WSiC₂ (P3m1, trigonal)
functional: DFT (PBEsol)
volume: 11.5 Å³/atom

magnesium metasilicate (C2/m, monoclinic), (100) surface plane, thickness t = 5.2 Å
functional: DFT (PBEsol)
surface energy: 1.08 J/m2

Cu₃Ni (R-3m, rhombohedral), (11-20) surface plane, thickness t = 3.7 Å
functional: DFT (PBEsol)
magnetic moment: 0.11 μB/atom

Sn2S3Se (Pmc21), P substituting for Se, 1 in 4
functional: PBE+D3(BJ)
remark: doubtful
substitution energy: 1.92 eV

Al₂Ga₃InAs₆ (Pm, monoclinic)
functional: PBE+D3
hole mass (harmonic mean over directions): 0.113 m_e

La₂Be₃As₂P₂ (Amm2, orthorhombic)
functional: AM05
calculated band gap: 0.00 eV

Pt₃SSe₂Te₃ (P3m1, trigonal)
functional: DFT-LDA
density of states within about 0.2 eV of the Fermi level: 0.345 states/eV per atom

alpha-germanium
functional: PET-OMat-S (machine-learned potential)
volume: 24.0 Å³/atom
experiment: volume 22.63 Å³/atom (diffraction)

Zn6Se3TeS2 (P2), N substituting for Se (site 1 of 2), 1 in 6
functional: DFT (PBEsol)
calculated widest gap near the Fermi level: 0.306 eV
calculated gap between filled and empty levels: 0.000 eV

Sn2Ge2SSe3 (Pm), neutral Se vacancy (site 4 of 6), 32-atom cell, from the pure elements
functional: SCAN
remark: doubtful: it includes the strain energy of another functional's geometry
formation energy: 2.14 eV

tetradymite-type Sb₂SeTe₂ (R-3m, rhombohedral), freestanding sheet, 2L
functional: DFT-LDA
electron affinity: 4.68 eV

Hg₂Mg (I4/mmm, tetragonal)
functional: DFT (PBE)
lattice constant a: 3.909 Å
lattice constant c: 8.944 Å
density: 10.34 g/cm³
mean distance to the nearest neighbour: 2.981 Å
shortest distance between two atoms: 2.981 Å
experiment: a = 3.84 Å (MoSi2 type)

Mg2SSe (R3m), Sb substituting for Mg (next to 3 S and 1 Se), 1 in 14
functional: HSE06 hybrid DFT
remark: doubtful
calculated widest gap near the Fermi level: 1.272 eV

aluminum orthoniobate (Cmmm, orthorhombic), (100) surface plane, thickness t = 9.5 Å
functional: HSE06 hybrid DFT
electron affinity: 6.62 eV

PdIr (R-3m, rhombohedral), (11-20) surface plane, thickness t = 5.4 Å
functional: PET-OMat-S (machine-learned potential)
surface energy: 2.04 J/m2

K4ZnP2 (R-3m), (11-20) surface, 14.1 Å film
functional: HSE06@PBE
calculated band gap: 1.05 eV

ordered Si₀.₅Ge₀.₅ (Pmma, orthorhombic)
functional: DFT-LDA
volume: 21.1 Å³/atom

Hf2Zr3TiN6 (P3m1), O substituting for N (site 6 of 6), 16.7% O
functional: optB86b-vdW
density of states within about 0.4 eV of the Fermi level: 0.352 states/eV per atom

SnSSe (C2/m, monoclinic), freestanding sheet, 3L
functional: HSE06@PBE
calculated smallest direct gap: 1.688 eV

ordered Sc₀.₅Ga₀.₅N (P3m1, trigonal), (11-20) surface plane, thickness t = 5.1 Å
functional: DFT (PBE)
calculated band gap: 1.43 eV

Zr₂TiHfO₈ (P-1, triclinic)
functional: HSE06 hybrid DFT
calculated band gap: 4.13 eV

Hf3TiSe8 (P2/m), Br substituting for Se (site 3 of 4), 1 in 16
functional: PBE+D3(BJ)
calculated gap between filled and empty levels: 0.000 eV

TaNbN2 (P-3m1)
functional: MACE-MPA-0 (machine-learned potential)
bulk modulus: 394 GPa

ordered Hf₀.₂Ti₀.₈N (C2/m, monoclinic), O on the N site (next to 2 Hf and 4 Ti), 1 of 15 replaced
functional: r2SCAN meta-GGA
remark: doubtful: it includes the strain energy of another functional's geometry
substitution energy: -1.57 eV